DFT results

Crystal  Space group  System  Method  Remark  Result  expt.
Ta3WC4  C2/m  biaxial ε_∥ = +3%, (001) plane  DFT (PBEsol)  -  density of states within about 0.2 eV of the Fermi energy 0.387 states/eV per atom  -
PtSeTe  -  nanosheet, under an in-plane biaxial strain of +0.5%  DFT (LDA)  doubtful  E_vac − E_F 5.3 eV  -
CuFeC2O6  R-3  -1.5% biaxial strain in the (0001) plane  DFT (PBE)  -  total magnetic moment per atom 0.5 μ_B/atom  -
MnSe  Fm-3m  pressure: 3 GPa  DFT (PBEsol)  -  Θ_D (elastic) 320.5 K  MnSe (cubic, Fm-3m) at ambient pressure: Debye temperature 360 K
CaZnO2  R-3m  -  MACE-MPA-0 (machine-learned potential)  -  compression modulus 135 GPa  -
Sn2Mo2SSe7  P3m1  -  DFT (PBEsol)  -  density of states within about 0.4 eV of the Fermi energy 0.455 states/eV per atom  -
NiFe  R-3m  -  DFT (PBE)  -  volume per atom 11 Å³ per atom  NiFe (P4/mmm): volume 11.49 Å³/atom (diffraction)
Ge3Si3N8  C2  biaxial ε_∥ = -1.5%, (001) plane  DFT (PBEsol)  doubtful  hole effective mass m_h* harmonically averaged over directions 1.422 mₑ  -